| compound | space group | case | theory | remark | result | expt. |
|---|---|---|---|---|---|---|
| Hg$_{3}$Zn$_{3}$Se$_{4}$Te$_{2}$ | Cm | - | HSE06 | - | calculated largest energy gap near the Fermi level 0.761 eV; calculated highest occupied to lowest unoccupied eigenvalue gap 0.761 eV | - |
| CaCoF5 | C2/c | - | HSE06 | not the ground state | calculated largest energy gap near the Fermi level 4.012 eV; calculated highest occupied to lowest unoccupied eigenvalue gap 4.012 eV; largest on-site spin moment 3.322 μB | - |
| Mg2SiO4 | Fd-3m | Br substituting for O, 1 in 32 | r²SCAN-L | - | calculated largest energy gap near the Fermi level 2.650 eV; calculated highest occupied to lowest unoccupied eigenvalue gap 1.656 eV | undoped Mg2SiO4 (forsterite, Pnma): band gap 8.7 eV (300 K, normal-incidence specular reflectance) |
| lithium lutetium telluride (LiLuTe$_{2}$) | P$\bar{3}$m1 | neutral lithium vacancy, 36 atoms per supercell | r²SCAN+rVV10 | - | calculated largest energy gap near the Fermi level 1.297 eV; calculated highest occupied to lowest unoccupied eigenvalue gap 0.000 eV | - |
| cobalt vanadium oxide (CoVO$_{4}$) | Cmcm | arsenic replacing oxygen (2-fold site), 1-in-24 replacement | r²SCANh | - | calculated largest energy gap near the Fermi level 1.942 eV; calculated highest occupied to lowest unoccupied eigenvalue gap 1.942 eV; total magnetization of the cell 9 μB; largest on-site spin moment 2.665 μB | - |
| zircon-type ScVO$_{4}$ | I4$_{1}$/amd | - | CAM-B3LYP | - | calculated largest energy gap near the Fermi level 7.385 eV; calculated highest occupied to lowest unoccupied eigenvalue gap 7.385 eV | optical gap 3.49 eV (77 K, lowest band of the luminescence excitation spectrum) |
| lead cadmium sulfide (PbCd$_{7}$S$_{8}$) | Amm2 | arsenic replacing sulfur (site 3 of 4), with 3.12% arsenic | HSE06 | - | calculated largest energy gap near the Fermi level 0.723 eV; calculated highest occupied to lowest unoccupied eigenvalue gap 0.723 eV; total magnetization of the cell 1 μB; largest on-site spin moment 0.168 μB | - |
| barium strontium silicide (BaSrSi) | Pnma | rubidium replacing barium, 1-in-8 replacement | r²SCAN | - | calculated largest energy gap near the Fermi level 0.266 eV; calculated highest occupied to lowest unoccupied eigenvalue gap 0.000 eV | - |
| chalcopyrite CdSnAs$_{2}$ | I$\bar{4}$2d | tellurium replacing cadmium, 1-in-8 replacement | HSE06 | - | calculated largest energy gap near the Fermi level 0.245 eV; calculated highest occupied to lowest unoccupied eigenvalue gap 0.245 eV | undoped CdSnAs2 (chalcopyrite, I-42d): band gap 0.26 eV |
| ordered GaSe$_{0.5}$S$_{0.5}$ | P$\bar{6}$m2 | - | LDA | - | calculated largest energy gap near the Fermi level 0.915 eV; calculated highest occupied to lowest unoccupied eigenvalue gap 0.915 eV | - |
| sodium gallium oxide (NaGaO$_{2}$) | I$\bar{4}$2d | magnesium replacing sodium, 1-in-8 replacement | PBEsol+D3(BJ) | - | calculated largest energy gap near the Fermi level 2.432 eV; calculated highest occupied to lowest unoccupied eigenvalue gap 0.000 eV | - |
| TiGeO$_{4}$ | Cm | neutral interstitial hydrogen atom, 36 atoms per supercell | HSE06 | - | calculated largest energy gap near the Fermi level 3.754 eV; calculated highest occupied to lowest unoccupied eigenvalue gap 0.452 eV; total magnetization of the cell 1 μB; largest on-site spin moment 0.380 μB | - |
| MgTl$_{2}$SiTe$_{4}$ | I$\bar{4}$2m | neutral tellurium vacancy, 32 atoms per supercell | evGW@r²SCAN | - | calculated largest energy gap near the Fermi level 1.282 eV; calculated highest occupied to lowest unoccupied eigenvalue gap 1.282 eV | - |
| WMoS3Te | R3m | - | r²SCAN+D3(BJ)-ATM | - | calculated largest energy gap near the Fermi level 0.503 eV; calculated highest occupied to lowest unoccupied eigenvalue gap 0.503 eV | - |
| strontium rhenium oxide (SrReO$_{3}$) | C2/m | vanadium replacing rhenium, 1-in-6 replacement | HSE06 | - | calculated largest energy gap near the Fermi level 1.532 eV; calculated highest occupied to lowest unoccupied eigenvalue gap 1.532 eV; total magnetization of the cell 2 μB; largest on-site spin moment 0.625 μB | - |
| Ba2HFBr2 | P-4m2 | I substituting for Br, 1 in 8 | HSE06 | - | calculated largest energy gap near the Fermi level 4.805 eV; calculated highest occupied to lowest unoccupied eigenvalue gap 4.805 eV | - |
| Sr$_{2}$ZnO$_{2}$I$_{2}$ | - | nitrogen replacing oxygen in a sheet, 1-in-8 replacement | r²SCAN+D4 | doubtful: the moment doesn't fit the electron count, so bands are partly filled on this k-mesh | calculated largest energy gap near the Fermi level 2.058 eV; calculated highest occupied to lowest unoccupied eigenvalue gap 0.000 eV | - |
| RhSbS$_{3}$ | - | 2D slab | HSE06+SOC | - | calculated largest energy gap near the Fermi level 1.116 eV; calculated highest occupied to lowest unoccupied eigenvalue gap 1.116 eV | - |
| cesium calcium phosphide (CsCaP) | P4/nmm | potassium replacing calcium, 1-in-8 replacement | r²SCAN0 | - | calculated largest energy gap near the Fermi level 2.117 eV; calculated highest occupied to lowest unoccupied eigenvalue gap 0.000 eV; total magnetization of the cell 1 μB; largest on-site spin moment 0.190 μB | - |
| ordered Hf$_{0.75}$Ti$_{0.25}$O$_{2}$ | P$\bar{4}$3m | - | LAK | - | calculated largest energy gap near the Fermi level 4.043 eV; calculated highest occupied to lowest unoccupied eigenvalue gap 4.043 eV | - |
| α-PbO2-type SnO$_{2}$ | Pbcn | - | DD-RSH-CAM | - | calculated largest energy gap near the Fermi level 4.597 eV; calculated highest occupied to lowest unoccupied eigenvalue gap 4.597 eV | SnO2 (Pbcn): band gap 3.74 eV (film, optical transmission) |
| Zn$_{7}$SSe$_{6}$ | Imm2 | neutral zinc vacancy (site 3 of 4), 28 atoms per supercell | HSE06 | doubtful: the moment doesn't fit the electron count, so bands are partly filled on this k-mesh | calculated largest energy gap near the Fermi level 1.780 eV; calculated highest occupied to lowest unoccupied eigenvalue gap 0.000 eV; total magnetization of the cell 1 μB; largest on-site spin moment 0.241 μB | - |
| β-Ge$_{3}$N$_{4}$ | P6$_{3}$/m | nickel replacing germanium, with 16.7% nickel | B3PW91 | doubtful | calculated largest energy gap near the Fermi level 0.219 eV | - |
| Ga3AlP4 | I-42m | Se substituting for P, 1 in 16 | HSE06 | - | calculated largest energy gap near the Fermi level 1.929 eV; calculated highest occupied to lowest unoccupied eigenvalue gap 0.000 eV | - |